DFT results

Crystal & Symmetry & System & Theory & Remark & Result & experimental value \\
\hline
Cu3PSe4 & I-42m & Mo substituting for P, 1 in 5 & HSE06 & - & computed largest eigenvalue gap in the neighborhood of the Fermi level 0.742 eV; computed electronic gap between occupied and empty levels 0.742 eV; net magnetic moment of the simulation cell (spin only) 1 μ_B; largest single-site spin moment (m$_{max}$) 1.015 μ_B & undoped Cu3PSe4 (Pmn21): band gap 1.35 eV (optical band gap) \\
ordered In$_{0.2}$Ga$_{0.8}$N & Cm & Al substitutional on Ga (site 3 of 4), 1 in 12 & HSE06 & - & computed largest eigenvalue gap in the neighborhood of the Fermi level 2.358 eV; computed electronic gap between occupied and empty levels 2.358 eV & In0.2Ga0.8N (alloy, P63mc): band gap 2.4 eV (film, 298 K, n-type, corrected for Fermi energy using interpolated electron mass, resonant Raman scattering) \\
hafnium molybdate & - & two-dimensional crystal & WC & - & computed largest eigenvalue gap in the neighborhood of the Fermi level 3.446 eV; computed electronic gap between occupied and empty levels 3.446 eV & - \\
MgNbOsGa & F$\bar{4}$3m & - & HISS & - & computed largest eigenvalue gap in the neighborhood of the Fermi level 1.189 eV; computed electronic gap between occupied and empty levels 1.189 eV & - \\
epsilon-InSe & P-6m2 & Ru substituting for Se (site 1 of 2), 1 in 16 & HSE06 & doubtful & computed largest eigenvalue gap in the neighborhood of the Fermi level 1.038 eV & undoped InSe (P-6m2): band gap 1.31 eV (4 K, near-band-edge photoluminescence peak) \\
Ga$_{3}$AlNP$_{3}$ & Pmm2 & - & PBEsol+D3(BJ) & - & computed largest eigenvalue gap in the neighborhood of the Fermi level 0.739 eV; computed electronic gap between occupied and empty levels 0.739 eV & - \\
Ga5AlAs4Sb2 & Pmm2 & - & r²SCAN & - & computed largest eigenvalue gap in the neighborhood of the Fermi level 0.662 eV; computed electronic gap between occupied and empty levels 0.662 eV & - \\
CaF2 & Fm-3m & Mg substituting for Ca, 1 in 16 & vdW-DF2 & - & computed largest eigenvalue gap in the neighborhood of the Fermi level 7.035 eV; computed electronic gap between occupied and empty levels 7.035 eV & undoped CaF2 (Fm-3m): band gap 12.0 eV (298 K) \\
pyrochlore calcium pyroniobate & - & Cr substitutional on Nb, 1 in 8 & r2SCAN+rVV10 & - & computed largest eigenvalue gap in the neighborhood of the Fermi level 1.070 eV; computed electronic gap between occupied and empty levels 0.000 eV & undoped Ca2Nb2O7 (phase not stated): band gap 4.3 eV (powder) \\
distrontium stannate & Cmce & - & HISS & - & computed largest eigenvalue gap in the neighborhood of the Fermi level 5.866 eV; computed electronic gap between occupied and empty levels 5.866 eV & optical gap 4.6 eV (roughly, at an unstated temperature, by optical absorption) \\
BaPbCl$_{4}$ & P4/mmm & neutral missing Pb atom, 24-atom cell & HSE06 & doubtful: the moment doesn't fit the electron count, so bands are partly filled on this k-mesh & computed largest eigenvalue gap in the neighborhood of the Fermi level 4.297 eV; computed electronic gap between occupied and empty levels 0.000 eV; net magnetic moment of the simulation cell (spin only) 1.75 μ_B; largest single-site spin moment (m$_{max}$) 0.157 μ_B & - \\
2H-gallium(III) phosphide & - & Se substitutional on Ga, 1 in 24 & HSE06 & doubtful & computed largest eigenvalue gap in the neighborhood of the Fermi level 0.561 eV; computed electronic gap between occupied and empty levels 0.561 eV & GaP (P63mc): band gap 2.19 eV (nanostructure, film, 10 K, photoluminescence excitation) \\
TaNbO$_{5}$ & Cc & Re substitutional on Ta, 1 in 4 & DD-RSH-CAM & - & computed largest eigenvalue gap in the neighborhood of the Fermi level 2.754 eV; computed electronic gap between occupied and empty levels 2.754 eV; net magnetic moment of the simulation cell (spin only) 2 μ_B & - \\
KYIn$_{2}$Cl$_{6}$ & R3 & Zr substitutional on Y, 1 in 4 & HSE06 & - & computed largest eigenvalue gap in the neighborhood of the Fermi level 2.464 eV; computed electronic gap between occupied and empty levels 1.457 eV; net magnetic moment of the simulation cell (spin only) 1 μ_B; largest single-site spin moment (m$_{max}$) 0.708 μ_B & - \\
wurtzite-derived Mg$_{2}$PN$_{3}$ & - & Y substitutional on Mg, 1 in 16 & HSE06 & - & computed largest eigenvalue gap in the neighborhood of the Fermi level 3.798 eV; computed electronic gap between occupied and empty levels 0.753 eV; net magnetic moment of the simulation cell (spin only) 1 μ_B & undoped Mg2PN3 (Cmc21): band gap 5.0 eV (powder, diffuse reflectance) \\
barium metaniobate & C2/m & neutral interstitial Cu, 27-atom cell & DD-r2SCANH & - & computed largest eigenvalue gap in the neighborhood of the Fermi level 2.478 eV; computed electronic gap between occupied and empty levels 1.673 eV; net magnetic moment of the simulation cell (spin only) 0.999 μ_B; largest single-site spin moment (m$_{max}$) 0.656 μ_B & undoped BaNb2O6 (C2221): band gap 3.84 eV (powder, diffuse reflectance) \\
ramsdellite-type titania & - & - & HSE06 & - & computed largest eigenvalue gap in the neighborhood of the Fermi level 4.135 eV; computed electronic gap between occupied and empty levels 4.135 eV & TiO2 (phase not stated): band gap 3.2 eV \\
Tl$_{2}$ZrS$_{3}$ & P2$_{1}$/m & neutral missing Zr atom, 24-atom cell & r²SCAN & - & computed largest eigenvalue gap in the neighborhood of the Fermi level 0.550 eV; computed electronic gap between occupied and empty levels 0.550 eV & - \\
ZrPtSSe$_{3}$ & Pm & - & GW (G0W0 from HSE06) & - & computed largest eigenvalue gap in the neighborhood of the Fermi level 1.073 eV; computed electronic gap between occupied and empty levels 1.073 eV & - \\
scandium oxyiodide & - & S substitutional on O (site 2 of 2) in a sheet, 1 in 8 & HISS & - & computed largest eigenvalue gap in the neighborhood of the Fermi level 3.457 eV; computed electronic gap between occupied and empty levels 3.457 eV & - \\
In$_{3}$Al$_{3}$B$_{2}$N$_{8}$ & Cmm2 & - & r2SCAN+D3(BJ) & - & computed largest eigenvalue gap in the neighborhood of the Fermi level 1.509 eV; computed electronic gap between occupied and empty levels 1.509 eV & - \\
zinc metagermanate & Pnma & Pd substitutional on Zn, 1 in 8 & HSE06 & - & computed largest eigenvalue gap in the neighborhood of the Fermi level 2.690 eV; computed electronic gap between occupied and empty levels 2.690 eV; net magnetic moment of the simulation cell (spin only) 2 μ_B; largest single-site spin moment (m$_{max}$) 1.369 μ_B & - \\
hexagonal InGaO$_{3}$ & P6$_{3}$/mmc & Y substitutional on In, 1 in 6 & r²SCAN & - & computed largest eigenvalue gap in the neighborhood of the Fermi level 2.415 eV; computed electronic gap between occupied and empty levels 2.415 eV & undoped InGaO3 (β-Ga2O3 type, C2/m): band gap 3.3 eV (approximate) \\
Hf4S5Se3 & P3m1 & - & HSE06+D3(BJ) & - & computed largest eigenvalue gap in the neighborhood of the Fermi level 1.406 eV; computed electronic gap between occupied and empty levels 1.406 eV & - \\
K2Mg2AsBi & P4mm & Cu substituting for Mg, 1 in 8 & LDA & - & computed largest eigenvalue gap in the neighborhood of the Fermi level 0.257 eV; computed electronic gap between occupied and empty levels 0.000 eV & - \\
KAsS$_{3}$ & P1 & Cl substitutional on S (2-fold site), 1 in 18 & HSE06 & - & computed largest eigenvalue gap in the neighborhood of the Fermi level 1.803 eV; computed electronic gap between occupied and empty levels 1.036 eV; net magnetic moment of the simulation cell (spin only) 1 μ_B; largest single-site spin moment (m$_{max}$) 0.230 μ_B & - \\
Hf$_{2}$MoO$_{6}$ & C2/m & vanadium substitutional on Hf, 12.5% V & HSE06 & - & computed largest eigenvalue gap in the neighborhood of the Fermi level 1.345 eV; computed electronic gap between occupied and empty levels 1.345 eV; net magnetic moment of the simulation cell (spin only) 9 μ_B; largest single-site spin moment (m$_{max}$) 1.706 μ_B & - \\
Mg$_{2}$HgZnS$_{4}$ & R3m & Se substitutional on S (next to 4 Mg), 6.25% Se & HSE06 & - & computed largest eigenvalue gap in the neighborhood of the Fermi level 2.083 eV; computed electronic gap between occupied and empty levels 2.083 eV & - \\
alpha-Y$_{2}$NCl$_{3}$ & - & - & SCAN+rVV10 & - & computed largest eigenvalue gap in the neighborhood of the Fermi level 4.077 eV; computed electronic gap between occupied and empty levels 4.077 eV & - \\
LiAgSO$_{4}$ & I$\bar{4}$ & - & mBJ & - & computed largest eigenvalue gap in the neighborhood of the Fermi level 5.244 eV; computed electronic gap between occupied and empty levels 5.244 eV & - \\
Cd$_{3}$Hg$_{2}$S$_{4}$Te & Imm2 & neutral missing Hg atom (next to 4 S), 30-atom cell & GGA-PBEsol & - & computed largest eigenvalue gap in the neighborhood of the Fermi level 0.434 eV; computed electronic gap between occupied and empty levels 0.000 eV & - \\
K$_{2}$LiSb & Cmcm & Na substitutional on Li, 1 in 8 & HSE06 & - & computed largest eigenvalue gap in the neighborhood of the Fermi level 1.170 eV; computed electronic gap between occupied and empty levels 1.170 eV & - \\